r2SCAN run on Cu2HgIn2S5 (C2221) finished: shear modulus = 24 GPa, Young's modulus = 64 GPa
r2SCAN run on CsCl-type ZrCo finished: shear modulus = 68 GPa, Young's modulus = 173 GPa [expt.: shear modulus = 49.2 GPa (polycrystal, 296 K, ultrasonic), Young's modulus = 132 GPa (polycrystal, 296 K, ultrasonic)]
PBEsol run on LaMn2Si2 (I4/mmm) finished: shear modulus = 65 GPa, Young's modulus = 166 GPa
r2SCAN run on Zr2CoAs (P21/m, #11) finished: shear modulus = 80 GPa, Young's modulus = 202 GPa
r2SCAN+U run on Ni16Sn15PO48 (R3, #146) finished: shear modulus = 79 GPa, Young's modulus = 206 GPa
r2SCAN+rVV10 run on Y3As2Te (P-3m1, #164) finished: shear modulus = 52 GPa, Young's modulus = 127 GPa
r2SCAN run on Ni5SiP (P4/mmm, #123) finished: shear modulus = 89 GPa, Young's modulus = 236 GPa
PBEsol run on LuFe6Sn6 (P6/mmm, #191) finished: shear modulus = 70 GPa, Young's modulus = 177 GPa